DFT results

[hybrid DFT (HSE06)] NaTl2GaF6 (P-3m1, No. 164): calculated band gap = 6.10 eV
[DFT (LDA)] La2Ru4Si3GeN2 (Amm2): calculated band gap = 0.00 eV
[HSE03] Ag2GeS3 (Cc, No. 9), +1% biaxial strain in the (010) plane, other dimensions held: calculated band gap = 1.35 eV; vs experiment: unstrained Ag2GeS3 (Cmc21): band gap = 1.98 eV (optical absorption edge)
[rVV10] Na2RuI6 (R-3, No. 148): calculated band gap = 0.00 eV
[PBEsol+DMFT] Ca2PdPt3 (R-3m, No. 166): calculated band gap = 0.00 eV
[HSE12] Ir2In2B (Immm, No. 71), at 4.5 GPa: calculated band gap = 0.00 eV
[r2SCANh+SOC] CsRbCaCl4 (I4mm, No. 107): calculated band gap = 6.35 eV
[DFT-PBEsol] SnSi7 (Pmm2), on the lattice of GeSi7 (remark: doubtful: the gap is so narrow that the bands may be crossed or inverted): calculated band gap = 0.05 eV
[DD-RSH-CAM] SiGe7 (P-4m2), at 8 GPa: calculated band gap = 0.72 eV
[hybrid DFT (HSE06)] Si3C2Ge (I-4m2, No. 119), -3% biaxial strain in the (100) plane: calculated band gap = 0.00 eV
[M06-HF] Li2YScSeS3 (Pm): calculated band gap = 7.32 eV
[HISS] delafossite copper indium oxide, -0.75% uniaxial strain along [11-20]: calculated band gap = 2.68 eV
[DFT-PBEsol] CaPdAuGa (R3m, No. 160): calculated band gap = 0.00 eV
[HISS] HfTa2V3C6 (P4/mmm, No. 123): calculated band gap = 0.00 eV
[DFT (LDA)] Li2CdZnSb2 (R3m, No. 160): calculated band gap = 0.48 eV
[HSE06+D3(BJ)] Hf2SnS3Se3 (P3m1, No. 156), +3% biaxial strain in the (0001) plane: calculated band gap = 1.12 eV
[HISS] D022 ZrAl3 (I4/mmm): calculated band gap = 0.00 eV; vs experiment: ZrAl3 (tetragonal, I4/mmm): band gap = 0 eV (a metal, no gap)
[hybrid DFT (HSE06)] In3GaAs2P2 (Pmm2, No. 25): calculated band gap = 0.98 eV
[hybrid DFT (HSE06)] chalcopyrite cadmium tin diarsenide, +1% uniaxial strain along [110]: calculated band gap = 0.22 eV; vs experiment: unstrained CdSnAs2 (I-42d): band gap = 0.26 eV
[hybrid DFT (HSE06)] CrFe2I6 (C2/m, No. 12) (remark: doubtful): calculated band gap = 1.15 eV
[hybrid DFT (HSE06)] Pb5SSeTe3 (R3m, No. 160): calculated band gap = 1.16 eV
[HISS] RaCaSe2 (R-3m, No. 166): calculated band gap = 3.12 eV
[DFT (r2SCAN)] K2HfCl2I4 (C2/m), -1.2% uniaxial strain along [001]: calculated band gap = 2.49 eV
[hybrid DFT (HSE06)] Sc6YBiO12 (R-3, No. 148): calculated band gap = 4.00 eV
[sX-LDA] B3PAsSb (P3m1, No. 156), at 2 GPa: calculated band gap = 0.71 eV
[hybrid DFT (HSE06)] NbNiGe (P63mc): calculated band gap = 0.00 eV
[hybrid DFT (HSE06)] mercury monoxide (I4/m, No. 87): calculated band gap = 1.90 eV; vs experiment: HgO (Pnma): band gap = 2.19 eV (photoconductivity)
[DFT-PBEsol] LuZnPO (R-3m), -1.6% uniaxial strain along [1-100]: calculated band gap = 0.79 eV
[LAK] Ga3AlAs2N2 (Cmm2): calculated band gap = 0.00 eV
[DFT (LDA)] Ti6Al2InN3 (C2/m, No. 12): calculated band gap = 0.00 eV
[r2SCAN+D3(BJ)] TeCl3 (Cm, No. 8): calculated band gap = 2.96 eV
[PBE0] elemental sulfur (Cmcm, No. 63): calculated band gap = 2.34 eV; vs experiment: S (Fddd): band gap = 2.5 eV